{"compound": "InBAl2N4", "space_group": "Cm", "method": "DFT-PBEsol", "formation energy from the elements [eV atom⁻¹]": -0.8}
{"compound": "HfZrSe3Te", "space_group": "P3m1", "system": "(0001) plane strained biaxially by -1%", "method": "rev-vdW-DF2", "mean density of states in a window of roughly ±0.2 eV centred on E_F [states/eV per atom]": 0.211}
{"compound": "LuAP", "space_group": "Imma", "system": "+3% shear deformation between [100] and [010]", "method": "DFT (r2SCAN)", "electron effective mass [m₀]": 0.72}
{"compound": "Ti3AlN", "space_group": "Pm-3m", "system": "at 1.5 GPa", "method": "DFT-PBEsol", "V/N [Å³/atom]": 14}
{"compound": "ordered In0.5Ga0.5Se", "space_group": "I222", "method": "DFT (r2SCAN)", "a [Å]": 6.559, "b-axis lattice constant [Å]": 7.941, "cell parameter along the c axis [Å]": 8.022, "crystal density [g/cc]": 5.445, "average nearest-neighbour interatomic distance [Å]": 2.670}
{"compound": "CaCd9Co2", "space_group": "P6/mmm", "method": "DFT-PBEsol", "net magnetic moment μ [Bohr magnetons per atom]": 0.2}
{"compound": "Cs2Se", "space_group": "P63/mmc", "system": "at 1 GPa", "method": "HSE06@PBE", "theoretical min. direct gap [eV]": 2.970}
{"compound": "RbMgBi", "space_group": "P4/nmm", "method": "DFT-PBEsol", "electron effective mass [m₀]": 0.06}
{"compound": "silver copper sulfide", "space_group": "Cmcm", "system": "at a pressure of 15 GPa", "method": "DFT-PBEsol", "V/N [Å³/atom]": 14, "experimental value": "AgCuS (Cmcm) at ambient pressure: volume 18.00 Å³/atom (diffraction)"}
{"compound": "Co5Pd3", "space_group": "C2/m", "system": "uniaxial strain ε = -1.5% along [010]", "method": "vdW-DF-cx", "mean density of states in a window of roughly ±0.2 eV centred on E_F [states/eV per atom]": 1.021, "spin polarisation of the electronic states near the Fermi level [%]": -73.60, "largest local spin magnetic moment μ_spin [Bohr magnetons]": 1.816}
{"compound": "Mg2ZrTiS6", "space_group": "R3", "system": "uniaxial strain ε = -1% along [11-20]", "method": "DFT-PBE", "remark": "without LO-TO splitting", "highest Γ-point phonon frequency [cm^-1]": 348}
{"compound": "SnBeSe2", "space_group": "R-3m", "method": "DFT-PBE", "formation energy from the elements [eV atom⁻¹]": -0.3}
{"compound": "ZrTiN2", "space_group": "R-3m", "system": "-1.5% biaxial strain in the (0001) plane", "method": "DFT-PBEsol", "mean density of states in a window of roughly ±0.2 eV centred on E_F [states/eV per atom]": 0.337, "strain energy per atom [meV/atom]": 7.505, "mean in-plane stress σ_∥ (positive = tensile) [GPa]": -7.691}
{"compound": "Pt4Pd3NiSi8", "space_group": "Pm", "system": "(001) plane strained biaxially by +2%", "method": "DFT (r2SCAN)", "mean density of states in a window of roughly ±0.4 eV centred on E_F [states/eV per atom]": 0.271, "mean in-plane stress σ_∥ (positive = tensile) [GPa]": 5.545}
{"compound": "CsCNS", "space_group": "Pnma", "method": "HSE06@PBE", "theoretical band-gap energy [eV]": 5.4}
{"compound": "ordered Ga0.5Al0.5Sb", "space_group": "P3m1", "method": "PBE+D3", "formation energy from the elements [eV atom⁻¹]": -0.1}
{"compound": "CdGeI4", "system": "two-dimensional structure", "method": "DFT-PBEsol", "remark": "without LO-TO splitting", "highest Γ-point phonon frequency [cm^-1]": 178}
{"compound": "NbW", "space_group": "R-3m", "method": "DFT-PBEsol", "V/N [Å³/atom]": 17}
{"compound": "ordered Sc0.5In0.5N", "space_group": "P4/mmm", "method": "DFT-PBEsol", "modulus of rigidity (Hill average) [GPa]": 120.8, "polycrystalline Young's modulus (Hill) [GPa]": 300.2, "stiffness matrix element C11 [GPa]": 381.7, "stiffness matrix element C12 [GPa]": 83.46, "stiffness matrix element C13 [GPa]": 127.2}
{"compound": "Au2In5", "space_group": "I4/mmm", "system": "at a pressure of 8 GPa", "method": "DFT-PBE", "V/N [Å³/atom]": 21}
{"compound": "manganese selenide", "space_group": "I-4m2", "system": "(110) plane strained biaxially by -1%", "method": "DFT (LDA)", "V/N [Å³/atom]": 21, "experimental value": "unstrained MnSe (P63mc): volume 24.70 Å³/atom (diffraction)"}
{"compound": "Sb2S3", "space_group": "R-3m", "system": "-1.2% biaxial strain in the (0001) plane", "method": "PBE+D3(BJ)", "V/N [Å³/atom]": 23, "experimental value": "unstrained Sb2S3 (Pnma): volume 24.25 Å³/atom (diffraction)"}
{"compound": "InGaN2", "space_group": "P3m1", "method": "PET-OMAD-S (machine-learned potential)", "remark": "without LO-TO splitting", "highest Γ-point phonon frequency [cm^-1]": 640}
{"compound": "alpha-Zr", "space_group": "P63/mmc", "method": "AM05", "remark": "doubtful: it includes the strain energy of another functional's geometry", "structural energy difference ΔE relative to the bcc phase [meV/atom]": -63.26}